Simulation summary

| Formula | Symmetry | Case | expt. | Method | Calculated min. direct gap [eV] |
|---|---|---|---|---|---|
| GaIn2P3 | Imm2, no. 44 | (100) surface, 6.0-Å-thick slab | - | HSE06@PBE | 1.612 |
| Si2CGe | Pmn21, no. 31 | (100) surface, 10.1-Å-thick slab | - | LDA | 0.696 |
| monoclinic GaInO3 | C2/m, no. 12 | (100) surface, 12.7-Å-thick slab | bulk GaInO3 (β-Ga2O3 type, C2/m): band gap = 3.3 eV (approximate) | r2SCANh | 3.296 |
| AlB2P3 | P3m1, no. 156 | (11-20) surface, 3.4-Å-thick slab | - | r²SCAN | 1.806 |
| ordered In0.5Ga0.5S0.25Se0.75 | Cm, no. 8 | freestanding sheet, 2-layer stack | - | PBE+rVV10L | 1.218 |
| ordered Si0.5Ge0.5 | Iba2, no. 45 | (100) surface, 10.2 Å thick hydrogen-passivated film | - | r²SCAN | 0.260 |
| Li3Sb | P63/mmc | (11-20) surface, 9.1 Å film | Li3Sb (Fm-3m): smallest direct gap = 3.1 eV (film, optical) | GGA-PBE | 0.680 |
| ordered CdSe0.2Te0.8 | R3m, no. 160 | (010) surface, 4.5-Å-thick slab | bulk CdSe0.2Te0.8 (alloy, F-43m): band gap = 1.43 eV (photoluminescence) | r²SCAN | 2.362 |
| ordered K0.6Na0.4Cl | Immm, no. 71 | (010) surface, 6.1-Å-thick slab | - | GGA-PBEsol | 4.973 |
| AlNaO2 | Pna21, no. 33 | (010) surface, 3.5-Å-thick slab | - | HSE06@PBE | 4.191 |
| low cristobalite (SiO2) | - | (001) surface, 10.3-Å-thick slab | bulk SiO2 (P42/mnm): optical gap = 8.75 eV (single crystal, 290 K, optical absorption threshold) | r²SCAN | 4.433 |
| MgSiO3 | - | slab cut parallel to the (100) plane, thickness t ≈ 10 Å (ordered-cell indices) | - | HSE06@PBE | 5.031 |
| ordered CdSe0.5Te0.5 | P3m1, no. 156 | - | - | RPBE | 0.313 |
| Au2WS4 | P-42m | sheet, 3 layers | - | PBE+D3(BJ) | 1.020 |
| 2H-WTe2 | - | freestanding sheet, 1L | - | optB86b-vdW | 1.133 |
| vacancy-ordered double perovskite SnCs2Br6 | Fm-3m, no. 225 | (111) surface, 6.2-Å-thick slab | - | HSE06@PBE | 2.928 |